{"compound": "post-perovskite IrCaO3", "method": "GGA-PBE", "a [Å]": 3.209, "lattice parameter b [Å]": 9.854, "c lattice constant [Å]": 7.353, "volumetric mass density [g/cm³]": 8.008, "avg. NN distance rNN [Å]": 2.087, "mean nearest-neighbour (NN) distance of calcium for a coordination number of 8 [Å]": 2.464, "experiment": "a = 3.143, b = 9.857, c = 7.292 Å (on the paper's own axes)"}